DFT results

- BiSnO2Cl (space group I4mm): HSE06+D3 cell volume per atom 18 A^3/atom
- CdAuO2 (space group P-1): hybrid DFT (HSE06) cell volume per atom 15 A^3/atom
- MgCdTeSe (space group R3m): r2SCAN+rVV10 cell volume per atom 30 A^3/atom
- bcc vanadium: DFT (r2SCAN) cell volume per atom 13 A^3/atom [observed: volume = 13.83 Å³/atom (diffraction)]
- Cd2Si2AsP3 (space group C2): DFT (r2SCAN) cell volume per atom 22 A^3/atom
- HoAu3Ga7 (space group R-3c): r2SCAN+rVV10 cell volume per atom 18 A^3/atom
- Rb2Se3 (space group Cmc21): r2SCAN+rVV10 cell volume per atom 33 A^3/atom [observed: volume = 34.02 Å³/atom (diffraction)]
- Pt2Te3 (space group R-3m): rev-vdW-DF2 cell volume per atom 24 A^3/atom [observed: volume = 23.54 Å³/atom (diffraction)]
- SrCdZn2S4 (space group I-42m): DFT (r2SCAN) cell volume per atom 24 A^3/atom
- Rb5GdMo4O16 (space group P2/m): r2SCAN+U cell volume per atom 18 A^3/atom
- Bi2NiMnO6 (space group C2/c): r2SCAN+U cell volume per atom 12 A^3/atom
- In4GeS4 (space group Pa-3): r2SCAN+rVV10 cell volume per atom 25 A^3/atom [observed: volume = 24.75 Å³/atom (diffraction)]
- YVO2(SeO3)2 (space group Aem2): HSE06+D3 cell volume per atom 12 A^3/atom [observed: volume = 12.89 Å³/atom (298 K, diffraction)]
- MnFe3 (space group Pm-3m): DFT (r2SCAN) cell volume per atom 12 A^3/atom
- corundum-type Mg4Ta2O9: hybrid DFT (HSE06) cell volume per atom 11 A^3/atom [observed: volume = 10.82 Å³/atom (diffraction)]
- NaSbP2Se6 (space group P21): r2SCAN+rVV10 cell volume per atom 26 A^3/atom
- Ca3Al3NbSi2O14 (space group P321): DFT (r2SCAN) cell volume per atom 12 A^3/atom
- Ni8Ru (space group I4/mmm): DFT (LDA) cell volume per atom 10 A^3/atom
- YbNi4P2 (space group P42/mnm): DFT (r2SCAN) cell volume per atom 13 A^3/atom [observed: volume = 12.75 Å³/atom (diffraction)]
- Mg2ZrSn (space group P4/nmm): DFT (r2SCAN) cell volume per atom 23 A^3/atom
- MnP-type palladium monosilicide (space group Pnma): DFT (r2SCAN) cell volume per atom 15 A^3/atom [observed: volume = 14.51 Å³/atom (diffraction)]
- V6AuGa (space group Pm-3): DFT (r2SCAN) cell volume per atom 14 A^3/atom
- Ti3Bi2 (space group R-3m): DFT (r2SCAN) cell volume per atom 22 A^3/atom
- PtIrTe3 (space group R-3m): r2SCAN+D4 cell volume per atom 24 A^3/atom